AsGa₂AlN₄ (Pm, No. 6) was studied in PET-MAD-S 1.6 (machine-learned potential), where its volume per atom equals 12 Å3/atom. Experiment gives SnO2 (P42/mnm) at ambient pressure a volume of 11.97 Å³/atom (diffraction). Within RPBE+U, rutile SnO₂ (P4₂/mnm, No. 136) (external pressure of 4.5 GPa) is found to have a volume per atom of 13 Å3/atom. TiCrCo₂Sb₂ (R3m, No. 160) (uniaxial strain ε = +1.5% along [112̄0]) was studied in PBEsol, where its volume per atom equals 16 Å3/atom. Within PBE, Zr₂O₃Te (Pmm2, No. 25) is found to have a volume per atom of 20 Å3/atom. Within SevenNet-0 (machine-learned potential), RuAl2 (I4/mmm) is found to have a volume per atom of 14 Å3/atom. Within PBE, BaSrLaRuO6 (R3) (-3% biaxial strain in the (0001) plane) is found to have a volume per atom of 16 Å3/atom. SrZrSe3 (P63/mmc) (at 0.5 GPa) was studied in r2SCAN, where its volume per atom equals 28 Å3/atom. When TiCrP (P-62m) at ambient pressure is measured, the volume is 12.96 Å³/atom (diffraction). Within r2SCAN, TiCrP (P6̄2m, No. 189) (external pressure of 15 GPa) is found to have a volume per atom of 12 Å3/atom. Within PBE, Au₇In₃Sn₂Bi₃ (P3m1, No. 156) is found to have a volume per atom of 25 Å3/atom. Measurements on unstrained BaTeF6 (Fdd2) find a volume of 16.11 Å³/atom (diffraction). BaTeF₆ (Fdd2, No. 43) (uniaxial strain ε = +1% along [010]) was studied in PBEsol, where its volume per atom equals 16 Å3/atom. Sr₂ZrTiO₆ (P4/mbm, No. 127) was studied in PBEsol, where its volume per atom equals 13 Å3/atom. Experiment gives unstrained BaZrO3 (Pm-3m) a volume of 14.73 Å³/atom (diffraction). Within MACE-MPA-0 (machine-learned potential), cubic BaZrO₃ (Pm3̄m, No. 221) ((111) biaxial strain, ε = +1%) is found to have a volume per atom of 16 Å3/atom. Experiment gives Ta (P-421m) a volume of 18.44 Å³/atom (295 K, diffraction). Within PBEsol+SOC, hcp Ta (P63/mmc) is found to have a volume per atom of 18 Å3/atom. When SrTiO3 (Pm-3m) at ambient pressure is measured, the volume is 11.91 Å³/atom (diffraction). SrTiO₃ (P4mm, No. 99) (external pressure of 15 GPa) was studied in rigid-ion Morse (force field), where its volume per atom equals 11 Å3/atom. Within PBE+D3(BJ), WMoS₂Se₂ (P3m1, No. 156) is found to have a volume per atom of 18 Å3/atom. Within MACE-MPA-0 (machine-learned potential), ordered Zr₀.₂Ti₀.₈N (R3̄m, No. 166) ((0001) biaxial strain, ε = -0.8%) is found to have a volume per atom of 10 Å3/atom. Within PBE, SrYCo14Ni3 (R3m) is found to have a volume per atom of 13 Å3/atom. RhRu₂Ag (P3m1, No. 156) was studied in PW91, where its volume per atom equals 15 Å3/atom. Experiment gives TiCl4 (P21/c) a volume of 29.62 Å³/atom (150 K, diffraction). Within PBE+D3(BJ), TiCl₄ (C2/c, No. 15) (remark: doubtful) is found to have a volume per atom of 25 Å3/atom. GeSc₂Se₂Te₂ (Imm2, No. 44) (external pressure of 2 GPa) was studied in MACE-MPA-0 (machine-learned potential), where its volume per atom equals 26 Å3/atom. Experiment gives unstrained BaTiO3 (P4mm) a volume of 12.86 Å³/atom (diffraction). Within rigid-ion Morse (force field), tetragonal BaTiO₃ (P4mm, No. 99) ((100) biaxial strain, ε = -3%) (remark: doubtful) is found to have a volume per atom of 13 Å3/atom. MgZn₂O₃ (P3m1, No. 156) (P3m1 ordering, 17% unlike pairs) was studied in SevenNet-0+D3(BJ) (machine-learned potential), where its volume per atom equals 12 Å3/atom. Within Tersoff (force field), ordered Si₀.₅Ge₀.₅ (Ama2, No. 40) (uniaxial strain ε = +0.8% along [100]) is found to have a volume per atom of 21 Å3/atom. TiMoS₃ (P2₁/m, No. 11) ((001) biaxial strain, ε = -0.75%) was studied in MACE-MPA-0 (machine-learned potential), where its volume per atom equals 17 Å3/atom.